DFT results

Formula & Space group & Case & Method & Volume [Å³/atom] & expt. \\
\hline
Hf3ZrO8 & P-42m & (001) plane strained biaxially by -1.5% & GGA-PBE & 11 & - \\
TiZrGe & Cmcm & - & vdW-DF-cx & 18 & - \\
double perovskite Cs2CuInBr6 & - & - & GGA-PBE & 33 & - \\
tetragonal caesium superoxide & - & (001) plane strained biaxially by -2.4% & r2SCAN meta-GGA & 22 & unstrained CsO2 (I4/mmm): volume 24.55 Å³/atom (diffraction) \\
InGaSb2 & P3m1 & - & PET-OMAD-S (machine-learned potential) & 32 & - \\
rocksalt indium monoarsenide & - & - & PET-MAD-S 1.6 (machine-learned potential) & 23 & InAs (F-43m): volume 27.79 Å³/atom (diffraction) \\
Mg4SSe3 & Pm & - & SevenNet-0 (machine-learned potential) & 26 & - \\
BaPbTi2O6 & Fm-3m & - & r2SCAN meta-GGA & 12 & - \\
BaSrHfTiO6 & F-43m & pressure: 15 GPa & CHGNet 0.3.0 (machine-learned potential) & 13 & - \\
LaSc2N3 & P-3m1 & - & PET-OMAD-S (machine-learned potential) & 13 & - \\
Ga3P2As & Cm & - & DFT-LDA & 20 & - \\
AgCu2Ti & F-43m & - & GGA-PBE & 15 & - \\